We ran BEEF-vdW on Au3Hf5 (P4/mmm) and found that its mean density of states in a window of roughly ±0.2 eV centred on EF is 0.738 states/eV per atom. When C3Nb2Ru2 (C2/m) (+1% biaxial strain in the (010) plane) is calculated with GGA-PBEsol, the volume is 11.8 Å3/atom. When Cr4Fe (I4/m) is calculated with BLYP (remark: doubtful: it includes the strain energy of another functional's geometry), the formation energy from the elements is 0.15 eV/atom. When C18H4Cl4As4S4 (P-1) (+1.5% uniaxial strain along [001]) is calculated with HSE06+D3(BJ), the electron effective mass m* is 2.46 m₀. When Pb2SeTe (Pmn21) is calculated with HSE06, the calculated minimum direct energy gap is 0.911 eV. Experiment gives PbSe0.5Te0.5 (alloy, Fm-3m) a band gap of 0.3 eV (300 K, optical gap). We ran r²SCAN on Ca2HgO3 (P-3m1) and found that its electron effective mass m* is 0.40 m₀. We ran LDA on CCo6Hf2 (Fm-3m) (no spin) (remark: doubtful: it includes the strain energy of another functional's geometry) and found that its energy relative to the ferromagnetically initialized state is 3.75 meV per Co atom. When Li4Sr4Bi3Sb (I4mm) (+1.5% uniaxial strain along [100]) is calculated with DD-r2SCANH, the calculated band gap is 1.45 eV. We ran MACE-MPA-0 (machine-learned potential) on Al3LuSc2O9 (P3m1) and found that its arithmetic mean of the Voigt and Reuss shear moduli is 29.86 GPa, its Hill Young's modulus EH is 78.47 GPa, its elastic stiffness coefficient c11 is 229.6 GPa, its elastic stiffness coefficient c12 is 128.3 GPa, its elastic stiffness coefficient c13 is 16.72 GPa and its elastic stiffness coefficient c33 is 54.91 GPa. When Mn8Sn (I4/mmm) is calculated with HSE06, the volume is 11.3 Å3/atom. When AlLiO6Zr2 (Pmm2) is calculated with r²SCAN, the density ρ is 4.043 g/cm³, the ⟨dNN⟩ is 1.972 Å, the lattice parameter along the a axis is 3.438 Å, the b is 9.269 Å, the unit-cell parameter c is 4.025 Å and the average distance from the Zr site to its 4 nearest neighbors is 2.033 Å. We ran GGA-PBEsol on CuBiTe (C2/c) and found that its mean density of states in a window of roughly ±0.4 eV centred on EF is 0.400 states/eV per atom, its arithmetic mean of the Voigt and Reuss shear moduli is 19.87 GPa, its Hill Young's modulus EH is 51.84 GPa, its Poisson's ratio from the Hill-averaged bulk and shear moduli is 0.305, its vL (polycrystal) is 2.788 km/s and its transverse acoustic velocity vT in polycrystalline form is 1.478 km/s. When F2GaH4La (I4/mmm) is calculated with SevenNet-0 (machine-learned potential), the formation energy from the elements is -1.15 eV/atom. When Cu2SnTe3 (Imm2) is calculated with r²SCAN, the formation energy from the elements is -0.17 eV/atom. Experimentally, Cu2SnTe3 (phase not stated) has a formation enthalpy of -118.7 kJ/mol (298 K, EMF). We ran HSE06 on Al2Ga3P4Sb (Imm2) and found that its volume is 22.0 Å3/atom. When Al6MoNb (P4/mmm) (-1.5% uniaxial strain along [001]) is calculated with optB88-vdW, the mean density of states in a window of roughly ±0.2 eV centred on EF is 0.519 states/eV per atom, the strain energy is 2.457 meV atom⁻¹ and the stress along the uniaxial loading direction (positive for tension) is -3.369 GPa.